First-principles data

Within r²SCAN, defect chalcopyrite HgGa2Te4 is found to have a formation energy from the elements of -0.37 eV per atom.
Within r²SCAN, InGaP2 (P3m1) (remark: without LO-TO splitting) is found to have a highest optical phonon frequency at Γ of 359 1/cm. In the lab, InGaP2 (alloy, F-43m) shows a highest zone-centre phonon of 372 cm⁻¹ (infrared transmission).
Within GGA-PBE, a 2D sheet of GeSSe (biaxial strain ε∥ = +4%) is found to have a strain energy of 30.87 meV per atom and an average in-plane stress (tensile positive) of 3.292 N/m.
Si4CGe3 (Amm2) was studied in revPBE, where its density of states within about 0.2 eV of the Fermi energy equals 0.119 states/eV per atom.
ScInAlN3 (P3m1) was studied in MS2, where its conduction-band effective mass equals 0.55 m_0.
Pb2SnS2Se (Cm) was studied in GGA-PBE, where its volume per atom equals 27.4 Å3/atom.
Within MACE-MPA-0 (machine-learned potential), MgTe (Fm-3m) is found to have a volume per atom of 26.8 Å3/atom. Measurements on MgTe (P63mc) find a volume of 33.00 Å³/atom (diffraction).
Within GGA-PBEsol, NaHP2O6 (R32) (remark: doubtful) is found to have a hole conductivity effective mass (directional harmonic mean) of 2.231 m_0.
Sr2Ta2Ir4Ga (C2/m) was studied in PET-MAD-S 1.6 (machine-learned potential), where its volume per atom equals 22.0 Å3/atom.
AgBi2 (P21/c) (fixed AgSb2 cell) was studied in GGA-PBE, where its density of states within about 0.4 eV of the Fermi energy equals 0.416 states/eV per atom.
Within GGA-PBE, a 2D sheet of V2MoReS8 (uniaxially strained in-plane by +3%, normal to a shortest lattice vector) is found to have a density of states within about 0.2 eV of the Fermi energy of 0.343 states/eV per atom, a strain energy of 8.007 meV per atom and a uniaxial stress as force per unit width (positive for tension) of 3.103 N/m.
Within GGA-PBEsol, CuTaO3 (R-3c) is found to have a formation energy from the elements of -2.09 eV per atom.
Within r²SCAN, CaMgHfGe2 (Cmmm) (remark: doubtful: it includes the strain energy of another functional's geometry) is found to have a formation energy from the elements of -0.53 eV per atom.
ScCu2 (I4/mmm) (at a pressure of 15 GPa) was studied in PET-OMAD-S (machine-learned potential), where its lowest Γ-point phonon frequency excluding acoustic modes (imaginary reported as negative) equals 204.5 1/cm.
B20 MnSi (P213) (-1.5% biaxial strain in the (001) plane) was studied in r²SCAN, where its magnetic moment equals 0.92 μ_B/atom. Experimentally, unstrained MnSi (cubic B20, P213) has a saturation moment per atom of 0.2 μB (single crystal, SQUID magnetometry).
Within GGA-PBEsol, Pb2ZrTiO6 (I4mm) is found to have a volume per atom of 13.3 Å3/atom.
Within GGA-PBE, lautite (CuAsS) ((001) in-plane biaxial strain of +2%) is found to have a density of states within about 0.4 eV of the Fermi energy of 0.114 states/eV per atom, a strain energy of 3.879 meV per atom and an average in-plane normal stress (+ tensile, − compressive) of 1.617 GPa.
Within GGA-PBEsol, Sn2MnO4 (Fmmm) is found to have a magnetic moment of 0.00 μ_B/atom.
Within GGA-PBE, Fe21In2P6 (Fm-3m) is found to have a maximum local spin moment of 2.940 μB.
Within GGA-PBEsol, Pb2ZrSnO6 (Fm-3m) is found to have a lowest Γ-point phonon frequency excluding acoustic modes (imaginary reported as negative) of -171.3 1/cm, a mean electronic dielectric constant ε∞ of 6.558, an isotropically averaged refractive index n(λ → ∞) of 2.561 and a refractive index difference ne − no of 0.000.
Within rigid-ion Morse (force field), CaSrZr2O6 (P4/mmm) is found to have a volume per atom of 14.2 Å3/atom.
Within GGA-PBE, AgCu2Sn (F-43m) (at a pressure of 4 GPa) is found to have a theoretical band gap of 0.00 eV.
ordered Hf0.5Ti0.5O2 (Pmmm) (uniaxially strained by +1.5% along [010], zero transverse strain) was studied in PBE0, where its theoretical band gap equals 4.11 eV. When Hf0.5Ti0.5O2 (orthorhombic, Pbcn) is measured, the optical gap is 3.42 eV (film, as deposited, indirect allowed transition, XPS Hf:Ti 0.48:0.52, optical absorption).
Cd4SSe2Te (P3m1) ((0001) in-plane biaxial strain of -0.5%) was studied in Stillinger-Weber (force field), where its strain energy equals 0.459 meV per atom and its average in-plane normal stress (+ tensile, − compressive) equals -0.518 GPa.
Within GGA-PBEsol, Fe2NiB (I-4) (+1.5% (001) biaxial strain, out-of-plane dimension fixed) (remark: doubtful) is found to have a strain energy of 6.907 meV per atom.
NbMoTe4 (Cm) was studied in LDA, where its density of states within about 0.2 eV of the Fermi energy equals 0.595 states/eV per atom.
Within r²SCAN+rVV10, HfSi2GeO8 (Pm) is found to have a volume per atom of 12.7 Å3/atom.
L12 La3In (Pm-3m) was studied in r²SCAN, where its formation energy from the elements equals -0.39 eV per atom.
Ni2SiO4 (Fd-3m) was studied in rigid-ion Morse (force field), where its volume per atom equals 9.5 Å3/atom. Experiment gives Ni2SiO4 (Fd-3m) a volume of 9.30 Å³/atom (293 K, diffraction).
KLaHf2S6 (P4/mmm) was studied in GGA-PBE, where its conduction-band effective mass equals 0.26 m_0.
Sm2YCdZn4 (R-3m) (-3% uniaxial strain along [0001], other dimensions held) was studied in GGA-PBE, where its density of states within about 0.2 eV of the Fermi energy equals 1.794 states/eV per atom, its spin polarization ratio near the Fermi energy equals 69.79 % and its maximum local spin moment equals 5.570 μB.
PtNi3GeSi3 (Pm) (+2.4% biaxial strain in the (010) plane, other dimensions held) was studied in LDA, where its density of states within about 0.2 eV of the Fermi energy equals 0.348 states/eV per atom.